DFT results

| Formula | Space group | Theory | Cell volume per atom [Å3/atom] | experiment |
|---|---|---|---|---|
| AgBiSnSeS2 | P3m1 | r²SCAN+rVV10 | 23.6 | - |
| Be2GeTe3 | R3m, #160 | r²SCAN+rVV10 | 24.1 | - |
| La2BeO4 | P21/c | HSEsol | 12.3 | - |
| ZnGa2ON2 | Cmc21 | HSE06 hybrid DFT | 11.6 | - |
| RhPTe | P213 | r2SCAN meta-GGA | 18.6 | - |
| A-site ordered spinel LiGaCr4O8 | - | r²SCAN+U | 10.1 | - |
| Ta2V3Ge | P6_3/mmc, #194 | r2SCAN meta-GGA | 14.9 | - |
| Cd4Te3S | P3m1 | r2SCAN meta-GGA | 32.6 | - |
| Mn5Si3-type Zr5Si3 | P6_3/mcm, #193 | r2SCAN meta-GGA | 19.3 | volume = 18.71 Å³/atom (diffraction) |
| MnTi2O5 | C2/c, #15 | r2SCAN meta-GGA | 10.9 | - |
| Fe2Ga | Immm, #71 | r2SCAN meta-GGA | 12.4 | - |
| K4PbGe3 | P-43n | r2SCAN meta-GGA | 34.9 | - |
| millerite (nickel sulphide) | R3m, #160 | r2SCAN meta-GGA | 13.9 | volume = 13.96 Å³/atom (diffraction) |
| Zr3NbN4 | Pm-3m, #221 | r2SCAN meta-GGA | 11.7 | - |
| Fe2Ni3Cu | Cmmm, #65 | r2SCAN meta-GGA | 11.1 | - |
| K4TaNb3O8F8 | P2/c | r²SCANh | 15.4 | - |
| La2NiO4 | Immm, #71 | r²SCAN+U | 14.5 | La2NiO4 (Cmce): volume = 13.39 Å³/atom (diffraction) |
| NaBi3 | Pm-3m, #221 | r²SCAN+rVV10 | 29.5 | - |
| V2Co3Sn2 | I4/mmm, #139 | r2SCAN meta-GGA | 15.7 | - |
| magnesium tin nitride | Pbam, #55 | HSE06 hybrid DFT | 14.0 | - |
| GaZr2SbO8 | Immm, #71 | r2SCAN meta-GGA | 11.9 | - |
| Mg2Rh3B2 | Cmmm, #65 | r2SCAN meta-GGA | 12.3 | - |
| Nb5ReNi2B6 | Amm2, #38 | r2SCAN meta-GGA | 10.9 | - |
| TaW3 | Immm | r2SCAN meta-GGA | 16.3 | - |
| Sr3PbMg2Mo2O12 | P4_2/n, #86 | DFT (PBEsol) | 12.2 | - |
| tin(IV) oxide | C2/m, #12 | r2SCAN meta-GGA | 12.5 | SnO2 (P42/mnm): volume = 11.91 Å³/atom (diffraction) |
| MgVSiO4 | Imma, #74 | r²SCANh | 9.6 | - |
| Cu(CO)(BF4) | R3m | r2SCAN meta-GGA | 17.0 | - |
| Sc2TaN3 | C2/m, #12 | r2SCAN meta-GGA | 10.9 | - |
| PbBiAsF2 | R3m, #160 | rev-vdW-DF2 | 23.2 | - |
| Na4Ag3Al10Si4 | I4/mmm, #139 | r2SCAN meta-GGA | 19.7 | - |
| Zn2PtO4 | Cmmm, #65 | r2SCAN meta-GGA | 11.4 | - |